Computed values

When Sn2SSe3 in P-3m1 (-0.5% biaxial strain in the (0001) plane) is calculated with HSE06@PBE, the calculated lowest direct bandgap is 1.633 eV.
We ran LAK on ordered Mg₀.₃₇₅Zn₀.₆₂₅Se in #6 and found that its average electron effective mass is 0.18 m₀.
We ran DFT (PBE) on B2 AlCo in #221 (remark: without LO-TO splitting) and found that its highest Γ-point phonon frequency is 327 cm-1.
When MnTe in #194 ((112̄0) plane strained biaxially by +1%) is calculated with WC (remark: doubtful), the density of states within about 0.2 eV of the Fermi energy is 0.344 states/eV per atom.
When La2YAlO6 in R-3 is calculated with DFT (PBEsol), the directionally averaged hole effective mass (harmonic mean) is 1.425 m₀.
We ran DFT (PBE) on NiCu₃ in #166 ((0001) plane strained biaxially by -2%) and found that its density of states within about 0.2 eV of the Fermi energy is 0.491 states/eV per atom and its mean Fermi velocity ⟨vF⟩ is 5.658 10⁵ m/s.
When PdCoSi in #189 is calculated with DFT (PBEsol), the density of states within about 0.2 eV of the Fermi energy is 0.858 states/eV per atom, the spin polarization ratio near the Fermi energy is -34.79 % and the highest spin moment of any atom is 0.423 μ_B.
We ran DFT (PBE) on Fe₆GaSn in #187 (at 7.5 GPa) and found that its density of states within about 0.2 eV of the Fermi energy is 0.555 states/eV per atom, its spin polarization ratio near the Fermi energy is -27.37 % and its highest spin moment of any atom is 2.192 μ_B.
When Mg3Sn2O5 in Immm is calculated with MACE-MPA-0 (machine-learned potential), the min. optical phonon freq. at Γ (imag. as negative) is -26.74 cm-1.
When Ti3VO6 in Pm (-1% uniaxial strain along [010]) is calculated with DFT (PBEsol), the largest O–ligand distance in the first coordination shell is 2.148 Å and the mean lateral strain ε_lat is 0.252 %.
We ran PET-OMat-S (machine-learned potential) on SrCaCu₂O₄ in #123 ((110) plane strained biaxially by -2%) and found that its strain energy is 8.093 meV/atom and its mean biaxial stress (tension positive) is -5.240 GPa.
We ran HSE06@PBE on SnSiO4 in Cmmm (+1% uniaxial strain along [100], other dimensions held) and found that its calculated band-gap energy is 3.52 eV.
When rock-salt InP in #225 is calculated with GFN1-xTB (tight binding), the average volume per atom is 20.1 Å3/atom. Measurements on InP (F-43m) find a volume of 25.41 Å³/atom (diffraction).
We ran DFT (PBE) on ordered Hf₀.₅Ti₀.₅O₂ in #115 (at 12 GPa) and found that its average volume per atom is 10.0 Å3/atom.
When Ti4VN5 in R-3m is calculated with WC, the density of states within about 0.2 eV of the Fermi energy is 0.449 states/eV per atom.
When Y6ScGaN8 in P2/m (+1.2% biaxial strain in the (001) plane) is calculated with DFT (PBEsol), the average volume per atom is 13.6 Å3/atom.